Calculated properties

1. tetragonal SrTaO3 (I4/mcm), uniaxial [110] strain of +1%: PBEsol average volume per atom 13 A^3/atom
2. tetragonal CaAgSn2 (P4/nmm): HSE06 average volume per atom 25 A^3/atom
3. CrRu2Pt6 (C2/m): MACE-MPA-0 (machine-learned potential) (remark: not the ground state) average volume per atom 15 A^3/atom
4. tetragonal scheelite BiVO4 (I41/a): optB88-vdW average volume per atom 13 A^3/atom [experimental value: BiVO4 (Pbcn): volume 13.51 Å³/atom (diffraction)]